[r²SCAN+rVV10] orthorhombic InS: volume = 23.7 Å³/atom; vs experiment: volume = 23.29 Å³/atom (diffraction)
[r²SCAN+U] LaVO₃ in Pnma: volume = 12.2 Å³/atom; vs experiment: volume = 12.11 Å³/atom (diffraction)
[r²SCAN] Co₂BeSi in Fm3̄m: volume = 9.3 Å³/atom
[r²SCAN+rVV10] LuOF in P4/nmm: volume = 12.5 Å³/atom
[r²SCAN] NbVB₄ in P6/mmm: volume = 8.5 Å³/atom
[r²SCAN+rVV10] RbCuZrS₃ in Cmcm: volume = 22.2 Å³/atom
[r²SCAN+rVV10] MgMnVSe₃ in P3m1: volume = 19.5 Å³/atom
[r²SCAN+rVV10] Cs₂RbP₇ in Cm: volume = 33.2 Å³/atom
[r²SCAN+rVV10] Lu2SnTe4 in C2/m: volume = 33.3 Å³/atom
[GGA-PBE] LiBa in Cmcm: volume = 44.9 Å³/atom
[r²SCAN] Gd₂Rh₆B in R3m: volume = 16.0 Å³/atom
[r²SCAN+U+rVV10] CoVO₄ in Cmcm: volume = 10.5 Å³/atom
[GGA-PBE] NaPt₂Si₂ in P4/nmm, spin-restricted: volume = 17.5 Å³/atom
[r²SCANh] BeTiN2 in Pnma: volume = 8.9 Å³/atom
[r²SCAN+rVV10] CsPd₂Sb₂ in C2/m: volume = 29.7 Å³/atom
[r²SCAN+rVV10] Ba₂OClF in Cmme: volume = 24.6 Å³/atom
[GGA-PBE] EuAg5 in P6/mmm: volume = 21.9 Å³/atom; vs experiment: volume = 21.17 Å³/atom (diffraction)
[r²SCAN] EuNbO₄ in R3̄m: volume = 11.6 Å³/atom
[r²SCAN+U] Ni₂GaOF₅ in Pmn2₁: volume = 10.9 Å³/atom
[GGA-PBE] Sc3IrAl3Si2 in P-62m: volume = 17.2 Å³/atom
[GGA-PBE] CrTi2O5 in Cmcm: volume = 11.6 Å³/atom; vs experiment: CrTi2O5 (C2/c): volume = 10.37 Å³/atom (diffraction)
[HSE] Cs3P11 in Pbcn: volume = 34.4 Å³/atom
[r²SCAN] La2PtAs in I41/amd: volume = 28.6 Å³/atom
[GGA-PBE] Li₂FeCrO₄ in P2/c: volume = 9.0 Å³/atom